Ca2Ti3O8 (C2/m)
functional: PBE0
remark: without LO-TO splitting
highest phonon wavenumber at q = 0 (without LO–TO splitting): 711 cm^-1

boron monosulfide (BS) (R3̄)
functional: r²SCAN
remark: without LO-TO splitting
highest phonon wavenumber at q = 0 (without LO–TO splitting): 1012 cm^-1
measured: BS (rhombohedral layered r-BS, R-3m): highest zone-centre phonon = 1041 cm⁻¹ (powder, Raman scattering)

Li₂Sc₂CO₂ (R3̄m)
functional: GGA-PBEsol
remark: without LO-TO splitting
highest phonon wavenumber at q = 0 (without LO–TO splitting): 699 cm^-1

Al₂WO₆ (P4₂/mnm)
functional: r²SCAN+U
remark: without LO-TO splitting
highest phonon wavenumber at q = 0 (without LO–TO splitting): 906 cm^-1

CsBa₂SiO₄F (I4/mcm)
functional: r²SCAN
remark: without LO-TO splitting
highest phonon wavenumber at q = 0 (without LO–TO splitting): 879 cm^-1

zinc-blende ZnS (F4̄3m)
functional: HSE
remark: without LO-TO splitting
highest phonon wavenumber at q = 0 (without LO–TO splitting): 271 cm^-1
measured: highest zone-centre phonon = 278 cm⁻¹ (at 16 K, by Raman scattering)

InGeSiP (Cc)
functional: r²SCAN+rVV10
remark: without LO-TO splitting
highest phonon wavenumber at q = 0 (without LO–TO splitting): 444 cm^-1

Ca₃Zr₂Ta₂O₁₂ (P1̄)
functional: r²SCAN
remark: without LO-TO splitting
highest phonon wavenumber at q = 0 (without LO–TO splitting): 867 cm^-1

Zn(OH)₂·H₂O (P1)
functional: r²SCAN
remark: without LO-TO splitting
highest phonon wavenumber at q = 0 (without LO–TO splitting): 3745 cm^-1

InGa2N3 (Cc)
functional: r²SCANh
remark: without LO-TO splitting
highest phonon wavenumber at q = 0 (without LO–TO splitting): 678 cm^-1

clinopyroxene zinc metasilicate
functional: r²SCAN
remark: without LO-TO splitting
highest phonon wavenumber at q = 0 (without LO–TO splitting): 1067 cm^-1

ZnTiMoO₆ (R3)
functional: r²SCANh
remark: without LO-TO splitting
highest phonon wavenumber at q = 0 (without LO–TO splitting): 874 cm^-1